First-principles data

compound & symmetry & case & theory & remark & volume [Å³ per atom] & lab value \\
\hline
ScIn$_2$B$_3$N$_6$ & P31m & - & MACE-MPA-0 (machine-learned potential) & - & 10 & - \\
Hf$_5$ZrN$_6$ & P-6m2 & -3% isotropic strain within the (0001) plane & DFT (PBEsol) & - & 11 & - \\
Si$_2$GeSn & P3m1 & - & r2SCAN meta-GGA & - & 24 & - \\
purple plague (AuAl2) & Fm-3m & - & r2SCAN meta-GGA & - & 18 & volume = 18.00 Å³/atom (diffraction) \\
InGaPAs & R3m & - & SevenNet-0 (machine-learned potential) & - & 25 & - \\
Cd2NiH4 & Cmmm & - & DFT (PBEsol) & - & 10 & - \\
CuRhO2 & R-3m & at 6 GPa & SevenNet-0 (machine-learned potential) & doubtful: it relaxed to a cell whose proportions differ from the given one's by over 8% & 11 & CuRhO2 (R-3m) at ambient pressure: volume = 11.71 Å³/atom (diffraction) \\
MnPtIn & P6$_3$/mmc & - & PET-OMat-S (machine-learned potential) & - & 18 & - \\
Ba$_2$NbSnO$_6$ & Pmm2 & - & DFT (PBE) & - & 15 & - \\
GeHfO$_3$ & Pm-3m & - & MACE-MPA-0 (machine-learned potential) & - & 14 & - \\
LiMg14SbO16 & P4/mmm & +1.5% biaxial strain in the (110) plane & PET-OMAD-S (machine-learned potential) & - & 10 & - \\
Sm$_2$Co$_6$NiSi$_4$ & R-3m & - & DFT (PBE) & - & 16 & - \\
SrCaZr$_2$O$_6$ & Cmmm & - & SevenNet-0+D3(BJ) (machine-learned potential) & - & 14 & - \\
chalcopyrite AgAlS$_2$ & - & - & PET-OMAD-S (machine-learned potential) & - & 21 & volume = 20.80 Å³/atom (diffraction) \\
BaSrHfSnO$_6$ & Pmmm & uniaxial [010] strain of +1.6% & PET-OMAD-S (machine-learned potential) & - & 14 & - \\
ZnTe & - & - & DFT (PBE) & - & 30 & volume = 28.22 Å³/atom (diffraction) \\
Zr$_2$GeSiO$_8$ & C2 & - & rigid-ion Morse (force field) & doubtful & 25 & - \\
Cu3Si4O12 & Im-3 & - & SevenNet-l3i5 (machine-learned potential) & - & 9 & - \\
MoPtS$_4$ & C2/m & - & r2SCAN+rVV10 & - & 19 & - \\
KNaSe & F-43m & - & MACE-MPA-0 (machine-learned potential) & - & 33 & KNaSe (Pnma): volume = 28.00 Å³/atom (diffraction) \\
Al$_2$AsSb & R3m & -0.5% isotropic strain within the (0001) plane & PET-OMat-S+D3(BJ) (machine-learned potential) & - & 26 & - \\
Hf$_4$S$_5$Se$_3$ & Cm & - & MACE-MPA-0 (machine-learned potential) & - & 25 & - \\
Zr$_3$N$_2$ & R-3c & -1% isotropic strain within the (10-10) plane & DFT (PBEsol) & - & 14 & - \\
Zr2NbN3 & P-3m1 & - & DFT (PBE) & - & 12 & - \\
Ge$_2$BiSbTeSe$_4$ & Cm & -2.4% isotropic strain within the (100) plane & PET-OMat-S (machine-learned potential) & - & 29 & - \\
GeS & R3m & +1.5% isotropic strain within the (0001) plane & PET-OMat-S (machine-learned potential) & - & 21 & unstrained GeS (Pnma): volume = 20.48 Å³/atom (diffraction) \\
Ni$_8$As$_6$BiSb & Fmm2 & uniaxial [001] strain of -3% & SevenNet-l3i5 (machine-learned potential) & - & 15 & - \\
MnZrO3 & R-3 & - & PET-OMat-S (machine-learned potential) & - & 13 & - \\
InGa3As4 & P-4m2 & - & DFT (PBEsol) & - & 24 & - \\
SrBaRu2O6 & Fm-3m & at 2 GPa & AM05 & doubtful & 12 & - \\
As$_3$Sb & Pm & - & PBEsol+D3(BJ) & - & 23 & - \\
ScNbAs$_2$ & P-6m2 & - & DFT-LDA & - & 18 & - \\